Calculated properties

Task: estimate the PBE0@PBE result for CaCd2ZnO4 (space group Amm2).
Answer: calculated minimum direct band gap 2.636 eV

Q: What does RPBE give for ScGaInAlO6 (space group Cm) (-0.8% uniaxial deformation along [010])?
A: The calculated minimum direct band gap is 3.056 eV.

Q: What does DFT (LDA) give for MgZnO2 (space group R3m) (biaxially strained by -1% in the (10-10) plane)?
A: The calculated minimum direct band gap is 1.570 eV.
Experimentally, MgZnO2 (alloy, P63mc) has a band gap of 4.5 eV (film).

Q: What does PBE0@PBE give for Al2AsSb (space group R3m) (biaxially strained by +1.6% in the (10-10) plane)?
A: The calculated minimum direct band gap is 1.503 eV.

Q: What does PBE0@PBE give for a nanosheet of In5GaSe6 (biaxial in-plane strain ε = -1.5%)?
A: The calculated minimum direct band gap is 3.245 eV.

Q: What does PBE+D3 give for Na2ZnBr4 (space group Pnma) (biaxially strained by -0.8% in the (001) plane)?
A: The calculated minimum direct band gap is 3.800 eV.

Task: estimate the PBE+D4 result for In3GaP4 (space group P-43m) (-2% uniaxial deformation along [111]).
Answer: calculated minimum direct band gap 0.767 eV
Experiment gives In0.75Ga0.25P (P63mc) a band gap of 1.6 eV (nanostructure, 10 K, photoluminescence assigned to band-to-band emission).

Q: What does revPBE give for CuPt-ordered InGaP2 (space group R3m) (in the InAlP2 lattice)?
A: The calculated minimum direct band gap is 0.869 eV.
Measurements on unstrained Ga0.5In0.5P (CuPt-ordered, R3m) find a band gap of 1.85 eV (298 K, ordered alloy, smallest gap observed).

Q: What does HSE06@PBE give for Rb3GaO3 (space group C2/m)?
A: The calculated minimum direct band gap is 4.257 eV.

Q: What does DFT-PBE give for a nanosheet of In4Se3S?
A: The calculated minimum direct band gap is 1.530 eV.

Q: What does HSE03 give for MoCr2Ge6 (space group C222) (on the lattice of MoCr2Si6)?
A: The calculated minimum direct band gap is 1.000 eV.

Q: What does DFT-r2SCAN give for a sheet of PbPS3?
A: The calculated minimum direct band gap is 2.632 eV.